Calculated properties

Compound; Space group; Case; expt.; Method; Remark; Result
ε-Cu3Sn; Pmmn, no. 59; +0.8% biaxial strain in the (001) plane; -; LDA (VWN); -; density of states within about 0.2 eV of the Fermi energy 0.266 states/eV per atom
Mn3Co4Zn; R-3m; -; -; HSE06; -; calculated energy band gap 0.00 eV
ordered Mg0.25Hg0.5Zn0.25Se; R3m, no. 160; +2.4% uniaxial strain along [0001]; -; SevenNet-0 (machine-learned potential); -; "strain-induced change in total energy 2.811 meV/atom; uniaxial stress σ (positive in tension) 1.365 GPa"
Mg5 Te6 Zn1; P-31m, no. 162; +2% uniaxial strain along [0001], other dimensions held; -; r2SCAN; without LO-TO splitting; highest optical phonon frequency at Γ 282 cm-1
ordered Cd0.25Hg0.5Zn0.25S; P3m1, no. 156; -; -; CAM-B3LYP; -; calculated energy band gap 3.77 eV
ordered Ge0.875Si0.125; P-43m, no. 215; -; -; rSCAN; -; enthalpy of formation 0.00 eV/atom
Cu2 Sn3; P-3m1, no. 164; -; -; rSCAN; -; density of states within about 0.2 eV of the Fermi energy 0.379 states/eV per atom
Ba4 Br1 F1 P2; P2/m, no. 10; -; -; r2SCAN; doubtful; "mean clamped-ion dielectric constant 5.215; n∞ (orientational average) 2.284"
O8 Sc1 V2 Y1; I-4, no. 82; +1.5% biaxial strain in the (001) plane; -; LDA; -; average volume per atom 10.8 Å³ per atom
Br2 H1 K1; R-3m, no. 166; -; -; SevenNet-0 (machine-learned potential); -; "Hill-averaged shear modulus GH 1.66 GPa; Young's modulus (Voigt–Reuss–Hill average) 4.64 GPa; elastic stiffness c11 8.34 GPa; elastic stiffness c12 5.63 GPa; elastic stiffness c13 7.91 GPa; elastic stiffness c33 19.03 GPa"
inverse perovskite Sr3SnO; -; -; -; r2SCAN; -; highest phonon frequency at q = 0 for the cell used in the calculation 251.1 cm-1
Sc3Ru2Ga; P4/mmm; -; -; PBEsol; -; intrinsic resistivity at 300 K 10.0 μΩ-cm
Hf1 O3 Sr1; R-3, no. 148; -; Hf1 O3 Sr1 (Pnma): formation enthalpy -1784 kJ/mol (298 K, Kubaschewski's thermochemical tables); MS0; -; enthalpy of formation -3.52 eV/atom
Cs1 Ge1 Hg1 Rb1 Se4; I222, no. 23; -; -; PET-OMAD-S (machine-learned potential); -; "Hill-averaged shear modulus GH 9.80 GPa; Young's modulus (Voigt–Reuss–Hill average) 25.47 GPa; highest phonon frequency at q = 0 for the cell used in the calculation 259.8 cm-1; enthalpy of mixing ΔH_mix from the I-42m end members Rb2HgGeSe4 and Cs2HgGeSe4 2.406 meV/atom; VRH Poisson's ratio 0.299; polycrystalline longitudinal sound velocity 2.482 km/s"
Au2 Ba1 Ca1 Mg1; I-4m2, no. 119; -; -; PET-OMAD-S (machine-learned potential); without LO-TO splitting; highest optical phonon frequency at Γ 240 cm-1
Br2 Cl2 Li2 Mg1; Cmmm, no. 65; -; -; r2SCAN+D4; -; calculated energy band gap 5.91 eV
HfCuSn; P4/nmm; -; -; HSE06; -; average volume per atom 18.8 Å³ per atom
RhAsTe; Pmn21; -; -; HSE06; -; density of states within about 0.2 eV of the Fermi energy 0.039 states/eV per atom
Pd4 Ta3 V1; I4mm, no. 107; -; -; LDA; doubtful: it includes the strain energy of another functional's geometry; enthalpy of formation -0.29 eV/atom
ordered SrTe0.8Se0.2; C2/m, no. 12; -; -; PBEsol; -; average distance from Te to its 6 nearest neighbors 3.287 angstrom
HfPd2P2; P-3m1; -; -; r2SCAN+rVV10; -; average volume per atom 16.2 Å³ per atom
Ta1 W3; Immm, no. 71; +2% biaxial strain in the (001) plane; -; HSE06; -; lowest q = 0 optical phonon frequency ν_opt (minus sign if imaginary) 154.6 cm-1
S1 Sc3 Se2; Immm, no. 71; +1% uniaxial strain along [001]; -; LDA; -; "density of states within about 0.2 eV of the Fermi energy 0.505 states/eV per atom; strain-induced change in total energy 0.586 meV/atom; uniaxial stress σ (positive in tension) 1.045 GPa"
As6 Ga5 In1; P31m, no. 157; -3% uniaxial strain along [11-20]; -; GFN1-xTB (tight binding); without LO-TO splitting; highest optical phonon frequency at Γ 251 cm-1